First-principles data

With LDA, we obtain for Mg<sub>2</sub>C<sub>3</sub> (magnesium sesquicarbide) (space group C2/m) ((100) in-plane biaxial strain of +3%) a volume of 10.8 Å³ per atom.
Calculations on ScIn<sub>2</sub>AlN<sub>4</sub> (space group R-3m) with r2SCAN yield a volume of 11.3 Å³ per atom.
Calculations on Sn<sub>2</sub>SiC (space group P3m1) (uniaxially strained by +1% along [0001]) with LDA yield a volume of 20.4 Å³ per atom.
Calculations on CaZnGa<sub>3</sub> (space group I-4m2) with PBEsol yield a volume of 18.7 Å³ per atom.
With r2SCAN, we obtain for CsZnAlF<sub>6</sub> (space group P312) a volume of 16.9 Å³ per atom.
With PET-OMat-S (machine-learned potential), we obtain for LaO<sub>2</sub> (space group C2/m) a volume of 15.7 Å³ per atom.
Calculations on Ba<sub>2</sub>Mg<sub>2</sub>As<sub>2</sub>O (space group I4/mmm) with r2SCAN0 yield a volume of 23.4 Å³ per atom.
With N12, we obtain for GaAl<sub>3</sub>N<sub>3</sub>As (space group P3m1) a volume of 12.6 Å³ per atom.
With LDA, we obtain for Cu<sub>2</sub>GeSe<sub>3</sub> (copper germanium selenide) (space group Cc) a volume of 20.6 Å³ per atom. As measured, it has a volume of 21.48 Å³/atom (293 K, diffraction).
With optB88-vdW, we obtain for orthorhombic silicon disulfide (uniaxially strained by -0.75% along [010]) a volume of 24.4 Å³ per atom. When unstrained SiS2 (Ibam) is measured, the volume is 24.96 Å³/atom (diffraction).
Calculations on CuSi<sub>2</sub>P<sub>3</sub> (space group Imm2) with PBEsol yield a volume of 17.7 Å³ per atom.
Calculations on Cs<sub>2</sub>Ag<sub>3</sub>H<sub>5</sub> (space group C2/m) with r2SCAN yield a volume of 19.2 Å³ per atom.
With optB86b-vdW, we obtain for MgSc<sub>2</sub>CSn (space group P4/mmm) a volume of 17.9 Å³ per atom.
With HSE12s, we obtain for Mg<sub>2</sub>YZn<sub>3</sub> (space group P4/mmm) a volume of 19.9 Å³ per atom.
Calculations on CdB<sub>2</sub>SiO<sub>6</sub> (space group R-3) with r2SCAN yield a volume of 9.1 Å³ per atom.
With PET-OMat-S (machine-learned potential), we obtain for ScZr<sub>4</sub>TaSi<sub>4</sub> (space group P4/m) a volume of 18.3 Å³ per atom.
With WC, we obtain for Sc2RuAl (space group Fm-3m) a volume of 17.3 Å³ per atom.
Calculations on Rb<sub>2</sub>LuGaBr<sub>5</sub>Cl (space group P1) with HSE06 yield a volume of 36.5 Å³ per atom.
With r2SCAN+D3(BJ), we obtain for TlIn<sub>3</sub>H<sub>4</sub>Se<sub>4</sub> (space group P1) a volume of 24.9 Å³ per atom.
Calculations on Mg<sub>4</sub>IrCu (space group I422) (under an applied pressure of 5 GPa) with vdW-DF-cx yield a volume of 17.1 Å³ per atom.
Calculations on BaP<sub>2</sub> (space group I4<sub>1</sub>/amd) with PET-OMat-S (machine-learned potential) (remark: doubtful: it relaxed to a cell whose proportions differ from the given one's by over 8%) yield a volume of 26.7 Å³ per atom.
Calculations on wurtzite InP (space group P63mc) (-0.8% biaxial strain in the (11-20) plane) with r2SCAN yield a volume of 25.5 Å³ per atom. When unstrained InP (F-43m) is measured, the volume is 25.27 Å³/atom (diffraction).
With r2SCAN+D3(BJ), we obtain for Ba<sub>2</sub>Sc<sub>2</sub>O<sub>5</sub> (space group P4/mmm) a volume of 15.5 Å³ per atom.
Calculations on TiF (space group R-3m) with LDA yield a volume of 12.3 Å³ per atom.